| Crystal | Symmetry | System | Functional | Remark | Volume [Å³/atom] | lab value |
|---|---|---|---|---|---|---|
| W2Mo2BP | P21 | - | PBEsol | - | 13.8 | - |
| B11 TiAg | P4/nmm | +1.6% biaxial strain in the (110) plane | r²SCAN | - | 17.3 | unstrained TiAg (P4/mmm): volume 17.17 Å³/atom (diffraction) |
| CdHgZn3S5 | R3m | +0.8% biaxial strain in the (0001) plane | r²SCAN | - | 22.1 | - |
| MgZn2Te3 | Imm2 | - | PBEsol | - | 29.7 | - |
| Mg2TiSiO6 | R3 | +1% uniaxial strain along [0001] | MACE-MPA-0 (machine-learned potential) | - | 9.9 | - |
| In2Si2O7 | C2/m | - | PBE+D3 | - | 12.3 | volume 11.89 Å³/atom (300 K, diffraction) |
| Ge2Al2Te5 | P-3m1 | - | LDA | - | 26.0 | - |
| Nb2S3Se | P-3m1 | P-3m1 order with 20% unlike pairs | PBE+D3(BJ) | - | 19.3 | - |
| Cu3Mg2CdP4 | P-42m | - | PBEsol | - | 17.8 | - |
| rock salt VC | - | - | PBE | - | 9.0 | volume 9.14 Å³/atom (diffraction) |
| Ga3AlN3Sb | P3m1 | +2% biaxial strain in the (0001) plane | rev-vdW-DF2 | - | 15.7 | - |
| HfZrSn2O8 | Pmmm | - | r2SCAN+rVV10 | - | 12.3 | - |
| YAlO3 | R32 | -1% biaxial strain in the (0001) plane | MACE-MPA-0 (machine-learned potential) | - | 11.6 | unstrained YAlO3 (P63/mmc): volume 12.34 Å³/atom (diffraction) |
| Au2O3I | R-3m | at 12 GPa | PET-OMAD-S (machine-learned potential) | - | 14.7 | - |
| B2 RuGa | Pm-3m | - | PBEsol | - | 13.3 | volume 13.64 Å³/atom (diffraction) |
| Fe4N | Pm-3m | spins ferromagnetic | LAK | doubtful | 11.6 | Fe4N (P-43m): volume 10.89 Å³/atom (diffraction) |
| TiGeO4 | Cmmm | at 5 GPa | CHGNet 0.3.0 (machine-learned potential) | - | 10.0 | - |
| Ti2VCN2 | P-3m1 | -1.6% uniaxial strain along [0001] | GFN1-xTB (tight binding) | - | 8.7 | - |
| Pt5CoAl6 | Cmmm | - | PBE | - | 14.4 | - |
| CuAu-ordered Ga2PAs | - | - | LDA | - | 21.2 | - |
| PtSiCSn | R3m | at 4 GPa | rev-vdW-DF2 | - | 15.0 | - |
| MgZn4CdO6 | P3m1 | - | PBE | - | 13.0 | - |
| Ga2BSbAs2 | P3m1 | - | PET-OMAD-S (machine-learned potential) | - | 21.0 | - |
| Cs5SrCaP3 | I-4m2 | - | PBE | - | 39.2 | - |